Computed values

Compound  Symmetry  Case  Theory  Remark  Result  measured
vacancy-ordered layered perovskite cesium bismuth bromide  -  [1-100] axis strained by +4.5%, remaining dimensions unchanged  DFT-PBEsol  -  hole effective mass (harmonic mean over directions) 1.114 mₑ; strain-induced change in total energy 3.647 meV/atom; σ (uniaxial, tension positive) 0.620 GPa  -
Pd$_{2}$Ni$_{2}$SiGe$_{3}$  Pm  (001)-plane biaxial strain: -2%  DFT-PBEsol  -  V/N 13.9 Å^3/atom  -
hcp cadmium  -  -  DFT (LDA)  -  V/N 19.8 Å^3/atom  volume = 21.59 Å³/atom (diffraction)
ZrMoSn$_{2}$S$_{4}$Se$_{4}$  P3m1  -  rev-vdW-DF2  -  V/N 23.3 Å^3/atom  -
ordered Ga$_{0.5}$In$_{0.5}$N  P-4m2  -  DFT-PBE  -  V/N 13.8 Å^3/atom  -
ordered Ge$_{0.5}$Si$_{0.5}$O$_{2}$  P-42$_{1}$m  (100)-plane biaxial strain: +1.2%  DFT-PBEsol  -  lattice parameter c 5.663 angstrom; ρ$_{calc}$ 5.180 g/cm^3; average nearest-neighbour interatomic distance 1.812 angstrom; shortest Si–neighbor distance in the first coordination shell 1.795 angstrom; maximum first-shell bond length around silicon 1.845 angstrom; lattice strain perpendicular to the (100) planes -1.225 %  -
Ga2SeS  P-6m2  -  PET-OMAD-S+D3(BJ) (machine-learned potential)  -  V/N 21.6 Å^3/atom  -
CaCdI$_{4}$  C2/m  -  PBE+D3(BJ)  -  V/N 37.5 Å^3/atom  -
CuW3  Fm-3m  -  RPBE  doubtful  Fermi-surface average of v$_{F}$ 2.404 10⁵ m/s  -
cubic perovskite lead titanate  -  -  RPBE  doubtful  m$_{e}$* 0.68 mₑ  -
Ba$_{2}$Pd$_{7}$Hg$_{3}$O$_{14}$  C2/m  [001] axis strained uniaxially by +2.4%  PET-OMAD-S (machine-learned potential)  -  V/N 13.8 Å^3/atom  unstrained Ba2Pd7Hg3O14 (C2/m): volume = 13.79 Å³/atom (diffraction)
lanthanum yttrium oxide (LaYO$_{3}$)  P3m1  (0001)-plane biaxial strain: +2.4%  DFT-PBE  -  m$_{e}$* 1.02 mₑ  -
CuAu-ordered GaAs$_{0.5}$P$_{0.5}$  P-4m2  (001)-plane biaxial strain: -3%  r2SCAN+D3(BJ)  -  m$_{e}$* 0.33 mₑ  -
GeTiO$_{4}$  P-3m1  [11-20] axis strained uniaxially by +2.25%  DFT (LDA)  -  calculated minimum direct energy gap 2.817 eV  -
BiInTe$_{3}$  -  two-dimensional crystal  RPBE+D3  doubtful  electron affinity 4.58 eV  -
lithium cuprate (Li$_{2}$CuO$_{2}$)  C2/c  [100] axis strained uniaxially by -1%  DFT (LDA)  -  strain-induced change in total energy 0.495 meV/atom  -